First-principles data

Compound & Space group & System & Method & Remark & Highest zone-center phonon frequency [cm-1] & measured \\
\hline
trigonal CdZn$_3$S$_3$Se & No. 156 & - & PBEsol & without LO-TO splitting & 330 & - \\
C10H10Cl2HgN6O2 & P-1 & at 4.5 GPa & PET-OMAD-S+D3(BJ) (machine-learned potential) & without LO-TO splitting & 3285 & - \\
orthorhombic Cu-In compound Cu$_3$In$_2$ & No. 70 & - & SevenNet-l3i5 (machine-learned potential) & without LO-TO splitting & 218 & - \\
rhombohedral lutetium cobalt copper oxide (Lu$_2$CoCuO$_6$) & No. 148 & - & PET-OMat-S (machine-learned potential) & without LO-TO splitting & 572 & - \\
tetragonal uranium rhodium silicide (URhSi$_5$) & No. 123 & - & r2SCAN & without LO-TO splitting & 338 & - \\
LuGaCl6 & C2 & - & rev-vdW-DF2 & without LO-TO splitting & 276 & - \\
trigonal tantalum tungsten molybdenum carbide (TaWMo$_2$C$_4$) & No. 156 & - & MACE-MPA-0 (machine-learned potential) & without LO-TO splitting & 597 & - \\
tetragonal Ta-Ti-V-Fe compound Ta$_4$TiVFe$_2$ & No. 123 & - & MACE-MPA-0 (machine-learned potential) & without LO-TO splitting & 253 & - \\
Cu3VSSe3 & R3m & - & PET-OMat-S+D3(BJ) (machine-learned potential) & without LO-TO splitting & 413 & - \\
tetragonal ordered TaW$_{0.5}$Mo$_{2.5}$ & No. 139 & - & HSE06 & without LO-TO splitting & 273 & - \\
Nb8Pt & Fmmm & - & MACE-MPA-0 (machine-learned potential) & without LO-TO splitting & 211 & - \\
rhombohedral NpO$_2$F$_2$ & No. 166 & +3% axial strain along [11$\bar{2}$0] at fixed cross-section & MACE-MPA-0+D3(BJ) (machine-learned potential) & without LO-TO splitting & 945 & - \\
hexagonal ordered Mg$_{0.5}$Zn$_{0.5}$Se & No. 187 & [0001] axis strained uniaxially by +1% & PBEsol & without LO-TO splitting & 324 & - \\
rhombohedral Co$_3$Ge$_2$S$_2$ & No. 166 & - & PET-OMat-S (machine-learned potential) & without LO-TO splitting & 440 & - \\
tetragonal vanadium hafnium sulfide (VHfS$_4$) & No. 82 & - & PET-OMat-S (machine-learned potential) & without LO-TO splitting & 397 & - \\
cubic Cr-Sn compound CrSn$_{12}$ & No. 204 & - & SevenNet-l3i5 (machine-learned potential) & without LO-TO splitting & 140 & - \\
tetragonal Rb$_2$I$_3$BrF$_2$ & No. 107 & - & PET-MAD-S 1.6 (machine-learned potential) & without LO-TO splitting & 290 & - \\
orthorhombic SrCu$_2$SiTe$_4$ & No. 23 & - & SOGGA & without LO-TO splitting & 347 & - \\
AgAu3Al4O8 & R-3m & - & PBEsol & without LO-TO splitting & 698 & - \\
trigonal zirconium chromium gallium carbide (ZrCrGaC) & No. 156 & - & MACE-MPA-0 (machine-learned potential) & without LO-TO splitting & 518 & - \\
cubic Y-Ga compound YGa$_3$ & No. 221 & biaxially strained by -1% in the (001) plane & PBEsol & without LO-TO splitting & 219 & - \\
tetragonal cadmium magnesium titanium selenide (CdMgTiSe$_4$) & No. 82 & - & MACE-MPA-0 (machine-learned potential) & without LO-TO splitting & 296 & - \\
hexagonal ordered Si$_{0.5}$Ge$_{0.5}$ & No. 187 & biaxially strained by -0.75% in the (10$\bar{1}$0) plane & PBEsol & without LO-TO splitting & 469 & Si0.5Ge0.5 (diamond-type random alloy, Fd-3m): highest zone-centre phonon = 490 cm⁻¹ (film, 300 K, Raman scattering) \\
NaPbSeF & P4/nmm & - & PBEsol & without LO-TO splitting & 285 & - \\
B20 FeSi & - & at p = 4 GPa & PET-OMat-S (machine-learned potential) & without LO-TO splitting & 480 & FeSi (cubic B20, P213) at ambient pressure: highest zone-centre phonon = 436 cm⁻¹ (Raman scattering) \\
hexagonal rhenium oxide (ReO$_3$) & No. 191 & fixed WO$_3$ cell & PBEsol & without LO-TO splitting & 820 & - \\
tetragonal GeSe$_2$ & No. 122 & fixed GeS$_2$ cell & PBEsol & without LO-TO splitting & 307 & - \\
orthorhombic Ta-W compound Ta$_{11}$W & No. 65 & - & PET-OMAD-S (machine-learned potential) & without LO-TO splitting & 174 & - \\
cubic cobalt platinum arsenide (CoPtAs) & No. 216 & - & PET-OMat-S (machine-learned potential) & without LO-TO splitting & 218 & - \\
rhombohedral Zr$_5$C$_4$O & No. 166 & - & PBEsol & without LO-TO splitting & 638 & - \\
monoclinic Cu$_2$GeTe$_3$ & No. 8 & - & MACE-MPA-0 (machine-learned potential) & without LO-TO splitting & 194 & - \\
tetragonal Cr-Fe-Rh compound CrFe$_2$Rh & No. 139 & - & PBEsol & doubtful; without LO-TO splitting & 263 & - \\